TiSrH4 (space group R-3m), pressure: 4 GPa
functional: DFT-PBEsol
remark: without LO-TO splitting
ω_max(Γ): 1607 1/cm

Ti2ZrS (space group Cmcm)
functional: DFT-PBEsol
remark: without LO-TO splitting
ω_max(Γ): 362 1/cm

Nb4W2AgCu (space group R-3m)
functional: SevenNet-0 (machine-learned potential)
remark: without LO-TO splitting
ω_max(Γ): 200 1/cm

PtRu (space group P4/mmm), sheared by +1.12% between the [001] and [100] axes
functional: vdW-DF-C09
remark: without LO-TO splitting
ω_max(Γ): 212 1/cm

Ti2Zr2O (space group P4/mmm)
functional: DFT-PBEsol
remark: without LO-TO splitting
ω_max(Γ): 613 1/cm

In2LiS3I (space group Cm)
functional: PET-OMAD-S (machine-learned potential)
remark: without LO-TO splitting
ω_max(Γ): 362 1/cm

BiIn3O7 (space group Cmcm)
functional: SevenNet-0 (machine-learned potential)
remark: without LO-TO splitting
ω_max(Γ): 701 1/cm

C10H10Fe (space group P21/c), at 4 GPa
functional: r²SCAN+D3(BJ)
remark: without LO-TO splitting
ω_max(Γ): 3305 1/cm
measured: C10H10Fe (P21/c) at ambient pressure: highest zone-centre phonon = 3101 cm⁻¹ (single crystal, 295 K, ATR-FTIR)